DFT results

crystal	symmetry	functional	result	experiment
2H-tungsten diselenide	-	PBE0	a 3.286 Å; c 14.768 Å	a = 3.29, c = 12.97 Å (diffraction)
tetragonal strontium carbide	I4/mmm	vdW-DF2	a 4.178 Å; c 6.862 Å	a = 4.12, c = 6.69 Å (C11)
GaMo₄S₈	F4̄3m	PBE0	a 9.739 Å	a = 9.73 Å (single crystal, X-ray diffraction)
fluorite-type AuGa₂	-	rev-vdW-DF2	a 6.183 Å	a = 6.075 Å (fluorite type)